r²SCAN gives NbTiWCo (P4mm) a formation energy of 0.0 eV per atom. PBEsol gives cubic BaZrO3 a mean atomic volume of 15 A^3/atom. As measured, it has a volume of 14.73 Å³/atom (diffraction). PBEsol+DMFT gives CoSi (Pnma) a largest lasting magnetic moment of any d shell in the paramagnetic regime of 0.177 Bohr magnetons, a max. instantaneous d moment of 1.336 Bohr magnetons and a mass enhancement m*/m of 1.424. r²SCAN gives Cr3Fe3N2 (P312) (periodic 2/2 multilayer) a magnetic moment of 1.1 μ_B/atom. PBEsol+DMFT predicts that ScCoZn (Imma) has a largest lasting magnetic moment of any d shell in the paramagnetic regime of 0.186 Bohr magnetons, a max. instantaneous d moment of 1.419 Bohr magnetons and a mass enhancement m*/m of 1.265. PBEsol predicts that CsTbS2 (R-3m) has a mean atomic volume of 28 A^3/atom. PBEsol predicts that BaGe2 (P-3m1) has a mean atomic volume of 27 A^3/atom. In experiments on BaGe2 (I41/amd), the volume is 27.93 Å³/atom (diffraction). r²SCAN predicts that GeScBiS2Te2 (Imm2) (periodic 3/3 multilayer) has a formation energy of -0.6 eV per atom. MS0 gives Co2AgAl (P4/mmm) a calculated bandgap of 0.0 eV. PET-OMat-S (machine-learned potential) predicts that Rb2CaMgSb2 (P-4m2) has a Hill shear modulus of 11.38 GPa, an aggregate Young's modulus Y (VRH) of 28.49 GPa, a C11 of 39.35 GPa, a C12 of 8.99 GPa, a C13 of 12.06 GPa and a C33 of 28.57 GPa. PET-OMAD-S (machine-learned potential) gives Ru3AsP (P-3m1) (periodic 2/2 multilayer) a Hill shear modulus of 66.79 GPa, an aggregate Young's modulus Y (VRH) of 181.3 GPa, a C11 of 324.4 GPa, a C12 of 200.9 GPa, a C13 of 179.2 GPa and a C33 of 215.4 GPa. PBEsol gives BaCaAg4Ge4 (P4/nmm) (periodic 2/2 multilayer) a mean atomic volume of 21 A^3/atom.